DFT results

With PET-OMat-S+D3(BJ) (machine-learned potential), we obtain for CaLaAgTe3 [P2_1/m, #11] a bulk modulus of 42 GPa.
With DFT-PBEsol, we obtain for Pb4Cd2S3Se3 [C2/m, #12] a bulk modulus of 61 GPa.
Calculations on InAu2SbBi2 [Cm] with DFT-PBEsol yield a bulk modulus of 76 GPa.
Calculations on Y3PSb2 [Fmmm, #69] with CHGNet 0.3.0 (machine-learned potential) yield a bulk modulus of 51 GPa.
With DFT-PBEsol, we obtain for wolframite-type FeVO4 [P2/c] (remark: not the ground state) a bulk modulus of 179 GPa. Measurements on it find a bulk modulus of 174 GPa (high-pressure powder XRD).
With DFT-PBEsol, we obtain for Ti6InGaSe [F-43m, #216] a bulk modulus of 111 GPa.
With PET-OMAD-S (machine-learned potential), we obtain for Cr2WMoN4 [P3m1, #156] a bulk modulus of 340 GPa.
Calculations on Mg3VRh4 [R-3m, #166] with DFT-PBEsol yield a bulk modulus of 155 GPa.